Calculated properties

Formula & Symmetry & Case & experimental value & Functional & Remark & Result \\
\hline
Sr₂Bi₂O₅ & Pnma & - & - & r²SCANh & - & calculated smallest direct band-gap energy Eg,dir 3.35 eV \\
ZrSnS₃ & Pnma & - & - & B3LYP & it relaxed far from the starting structure & ΔHf -1.3 eV atom⁻¹ \\
NaCeP2Se6 & P21/c & - & - & BEEF-vdW & - & total magnetic moment per atom 0.1 μB/atom \\
silver antimonate & Fd-3m & - & a = 10.32 Å (pyrochlore type, X-ray powder diffraction) & BLYP & - & a-axis length 10.552 Å \\
beta-gallium(II) sulfide & P6₃/mmc & - & refractive index 2.715 (at 633 nm) & PBEsol & of the electrons alone, at long wavelengths & refractive index n 2.49; double refraction 0.433 \\
α-potassium bifluoride & I4/mcm & - & a = 5.681, c = 6.824 Å (tetragonal) & revPBE+D3 & - & a-axis length 5.752 Å; unit-cell edge length c 6.931 Å \\
D03 Fe3Ga & Fm-3m & - & a = 5.812 Å & PBEsol & - & a-axis length 5.666 Å \\
tantalum trichloride & C2/m & - & TaCl3 (Fd-3m): volume 41.17 Å³/atom (diffraction) & revPBE+D3 & - & cell volume per atom 22 A^3/atom \\
C15 LaPt₂ & Fd-3m & - & a = 7.774 Å (diffraction) & HSE06+D3 & - & a-axis length 7.675 Å \\
GdNi & Cmcm & - & a = 3.778, b = 10.334, c = 4.238 Å (295 K, on the paper's own axes) & PBEsol & - & a-axis length 3.679 Å; unit cell dimension b 10.128 Å; unit-cell edge length c 4.177 Å \\
gamma-copper(I) bromide & F-43m & - & bulk modulus 36.6 GPa (powder, high-pressure neutron diffraction) & r²SCAN+rVV10 & - & bulk modulus K 53 GPa \\
Ag₂MoI₄O₁₄ & C2/c & r2SCAN-optimized structure & - & B3LYP & - & calculated smallest direct band-gap energy Eg,dir 3.65 eV \\